| Formula | Symmetry | Case | Functional | Remark | Atomic volume [Å^3/atom] | lab value |
|---|---|---|---|---|---|---|
| β-Sn | I4$_{1}$/amd, tetragonal | uniaxial strain ∥ [100]: +1% | GFN1-xTB (tight binding) | doubtful | 21.7 | unstrained Sn (I41/amd): volume 27.05 Å³/atom (diffraction) |
| trigonal In$_{2}$PN | P3m1, trigonal | - | r2SCAN+SOC | - | 20.3 | - |
| monoclinic InAg$_{2}$Bi | Pm, monoclinic | at 8 GPa | r²SCAN | - | 20.9 | - |
| trigonal Ni$_{2}$CuAl$_{3}$ | P-3m1, trigonal | - | PET-OMat-S (machine-learned potential) | - | 12.4 | - |
| VNb2CN2 | Amm2 | - | AM05 | - | 10.2 | - |
| cristobalite-type BPO$_{4}$ | - | at 4 GPa | GGA-PBEsol | - | 10.0 | BPO4 (I-4) at ambient pressure: volume 10.38 Å³/atom (diffraction) |
| monoclinic ordered In$_{0.25}$Ga$_{0.75}$P$_{0.5}$Sb$_{0.5}$ | Pm, monoclinic | - | SevenNet-l3i5 (machine-learned potential) | - | 26.4 | - |
| PdCu | P-6m2 | - | AM05 | - | 13.1 | PdCu (Pm-3m): volume 13.34 Å³/atom (diffraction) |
| trigonal RhPtNiAl$_{3}$ | P3m1, trigonal | - | GGA-PBEsol | - | 13.2 | - |
| rhombohedral PdPtH$_{6}$ | R-3, rhombohedral | - | r²SCAN | - | 8.5 | - |
| orthorhombic Sr$_{2}$CdO$_{3}$ | Imm2, orthorhombic | - | HSE | - | 15.8 | - |
| BeZnCdTe3 | Cc | - | GGA-PBEsol | - | 27.5 | - |
| gamma-FeSi$_{2}$ | - | - | MACE-MPA-0 (machine-learned potential) | - | 13.1 | FeSi2 (P4/mmm): volume 12.88 Å³/atom (diffraction) |
| orthorhombic Ba$_{2}$Au$_{2}$Sn | Immm, orthorhombic | biaxial ε$_{∥}$ = -1.5%, (100) plane | GGA-PBEsol | - | 28.6 | - |
| monoclinic InTaSe$_{4}$ | P2/c, monoclinic | uniaxial strain ∥ [100]: +1% | PET-OMat-S (machine-learned potential) | - | 25.7 | - |
| orthorhombic RuPtAgAl$_{3}$ | Amm2, orthorhombic | - | HSE | - | 14.8 | - |
| tetragonal Nb$_{2}$Pt | I4/mcm, tetragonal | - | PET-MAD-S 1.6 (machine-learned potential) | - | 17.7 | - |
| orthorhombic Zr$_{4}$IrCu | Cmmm, orthorhombic | - | HISS | - | 19.3 | - |
| CdHgZn2Se4 | Amm2 | - | PET-OMat-S (machine-learned potential) | - | 26.8 | - |
| Ba3Mn2S6 | I4/mmm | - | GGA-PBEsol | - | 24.1 | - |
| monoclinic AuCuGa$_{2}$Te$_{3}$Se | Cm, monoclinic | - | HSE | - | 27.3 | - |
| cubic SrAlF$_{6}$ | Fm-3m, cubic | biaxial ε$_{∥}$ = +1.2%, (001) plane | PBEsol+D3(BJ) | - | 18.8 | - |
| rhombohedral BaScPdCd | R3m, rhombohedral | - | GGA-PBEsol | - | 28.1 | - |
| tetragonal Mg$_{2}$TaCu | I4/mmm, tetragonal | - | EAM (force field) | - | 18.5 | - |